At the DFT-PBE level, Mn3IrO (P-4m2) shows a crystallographic density Dx of 10.10 g/cc, an average nearest-neighbor distance ⟨dNN⟩ of 2.109 Å, a length of lattice vector a of 3.877 Å, a unit cell dimension c of 8.160 Å and an average distance from the O site to its 6 nearest neighbors of 1.980 Å.
According to DFT-PBE, CuAgLa2As4 (No. 115) has a crystallographic density Dx of 7.073 g/cc, an average nearest-neighbor distance ⟨dNN⟩ of 2.816 Å, a length of lattice vector a of 4.074 Å, a unit cell dimension c of 10.60 Å and an average distance from the As site to the atoms in its nearest-neighbour shell of 2.919 Å.
At the DFT-PBE level, LiTaS2 (No. 194) shows a crystallographic density Dx of 5.556 g/cc, an average nearest-neighbor distance ⟨dNN⟩ of 2.316 Å, a length of lattice vector a of 3.379 Å, a unit cell dimension c of 15.24 Å and an average distance from the Li site to its 2 nearest neighbors of 2.257 Å.
According to PBE+D3(BJ), MgP2TiTe6 (No. 5) (remark: not the ground state) has a crystallographic density Dx of 5.351 g/cc, an average nearest-neighbor distance ⟨dNN⟩ of 2.528 Å, a length of lattice vector a of 6.844 Å, a b-axis length of 11.87 Å, a unit cell dimension c of 7.234 Å and a β (conventional cell) of 108.1 deg.
At the DFT (r2SCAN) level, Ga2InAs3 (No. 6) (Pm-type order, 44% pairs of dissimilar atoms) shows a crystallographic density Dx of 5.403 g/cc, an average nearest-neighbor distance ⟨dNN⟩ of 2.477 Å, a length of lattice vector a of 7.126 Å, a b-axis length of 4.108 Å, a unit cell dimension c of 10.06 Å and a β (conventional cell) of 90.02 deg.
At the DFT-PBE level, RuZrBa2O6 (No. 225) ((001) biaxial strain, ε = -3%) shows a crystallographic density Dx of 6.913 g/cc, an average nearest-neighbor distance ⟨dNN⟩ of 2.164 Å, a minimum first-shell coordination distance d_min of Ru of 1.963 Å, a first-shell Ru bond distance (max.) of 2.055 Å and a strain along the (001) plane normal of 1.906 %.
According to DFT-PBEsol, SnCo2Au (No. 187) has a crystallographic density Dx of 11.04 g/cc, an average nearest-neighbor distance ⟨dNN⟩ of 2.454 Å, a length of lattice vector a of 4.001 Å, a unit cell dimension c of 4.704 Å and an average distance from the Co site to its 8 nearest neighbors of 2.532 Å.
At the DFT-PBEsol level, AlCoCuTa (No. 99) shows a crystallographic density Dx of 10.53 g/cc, an average nearest-neighbor distance ⟨dNN⟩ of 2.505 Å, a length of lattice vector a of 2.815 Å, a unit cell dimension c of 6.577 Å and an average distance from the Cu site to its 14 nearest neighbors of 2.783 Å.
According to DFT-PBEsol, CuGe2 (No. 139) has a crystallographic density Dx of 7.227 g/cc, an average nearest-neighbor distance ⟨dNN⟩ of 2.605 Å, a length of lattice vector a of 3.497 Å, a unit cell dimension c of 7.845 Å and a minimum Cu–neighbor distance d_min of 2.605 Å.
According to DFT-PBEsol, tetragonal CaTiO3 (I4/mcm) has a crystallographic density Dx of 4.071 g/cc, an average nearest-neighbor distance ⟨dNN⟩ of 2.037 Å, a length of lattice vector a of 5.345 Å, a unit cell dimension c of 7.763 Å and an average distance from the Ca site to its 8 nearest neighbors of 2.543 Å. When it is measured, a = 5.498, c = 7.783 Å (298 K, diffraction). When CaTiO3 (Pnma) is measured, the density is 4 g/cm³.
According to DFT-PBEsol, CsKAgInCl6 (P4/nmm) has a crystallographic density Dx of 3.580 g/cc, an average nearest-neighbor distance ⟨dNN⟩ of 2.703 Å, a length of lattice vector a of 7.306 Å and a unit cell dimension c of 10.55 Å.
According to DFT-PBE, PdIrGe2 (No. 4) has a crystallographic density Dx of 11.94 g/cc, an average nearest-neighbor distance ⟨dNN⟩ of 2.604 Å, a length of lattice vector a of 4.956 Å, a b-axis length of 4.994 Å, a unit cell dimension c of 4.992 Å and a β (conventional cell) of 91.90 deg.